Q: What does PET-OMat-S (machine-learned potential) give for tetragonal YSi2 (-1.5% uniaxial strain along [100]) (remark: without LO-TO splitting)?
A: The highest optical phonon frequency at Γ is 400 1/cm.

Task: estimate the r²SCAN result for WBaSe4 (I41/amd) (-2% biaxial strain in the (001) plane) (remark: without LO-TO splitting).
Answer: highest optical phonon frequency at Γ 324 1/cm

Q: What does GGA-PBEsol give for RbK3SeTe (R3m)?
A: The electron band mass is 0.30 m_0.

Q: What does DFT-LDA give for c-BP?
A: The formation energy per atom is -0.45 eV atom⁻¹.
Experimentally, it has a formation enthalpy of -115 kJ/mol, or -0.598 eV per atom (give or take 0.024, from β-rhombohedral boron and white phosphorus, at 298 K, by fluorine combustion calorimetry).